Benchmark for RbIO4 (I41/a)

Density
- calculated, DFT-PBE: 3.69 g/cm³
- calculated, r2SCAN+rVV10: 4.17 g/cm³
- calculated, DFT (r2SCAN): 4.02 g/cm³
- calculated, hybrid DFT (HSE06): 3.873 g/cm³
- calculated, rev-vdW-DF2: 4.02 g/cm³
- calculated, PBE0: 3.86 g/cm³
- expt.: 3.918 g/cm³ (289 K)
- expt.: 3.92 g/cm³

Highest zone-center phonon (calculated without LO-TO splitting)
- calculated, DFT (r2SCAN): 859 cm⁻¹
- calculated, DFT-PBE: 809.9 cm⁻¹
- expt.: 853.3 cm⁻¹ (powder, 293 K, Raman)

Lattice constant a
- calculated, hybrid DFT (HSE06): 6.003 Å
- calculated, DFT-PBE: 6.06 Å
- expt.: 5.897 Å (single crystal, 150 K, single-crystal X-ray diffraction)
- expt.: 5.87 Å (scheelite type)
- expt.: 5.92 Å (diffraction)

Volume
- calculated, DFT (r2SCAN): 19.05 Å³/atom
- calculated, MACE-MPA-0 (machine-learned potential): 21.07 Å³/atom
- calculated, SevenNet-0 (machine-learned potential): 20.7 Å³/atom
- calculated, hybrid DFT (HSE06): 19.75 Å³/atom
- calculated, r2SCAN+rVV10: 18.33 Å³/atom
- calculated, DFT-PBEsol: 19.2 Å³/atom
- calculated, PBE0: 19.8 Å³/atom
- calculated, DFT-PBE: 20.71 Å³/atom
- calculated, rev-vdW-DF2: 19 Å³/atom
- expt.: 19.04 Å³/atom (diffraction)

Lattice constant c
- calculated, hybrid DFT (HSE06): 13.13 Å
- calculated, DFT-PBE: 13.45 Å
- expt.: 13.021 Å (single crystal, 297 K, single-crystal X-ray diffraction)
- expt.: 13.05 Å (scheelite type)
- expt.: 12.94 Å (scheelite type)
- expt.: 13.052 Å (tetragonal H0_4)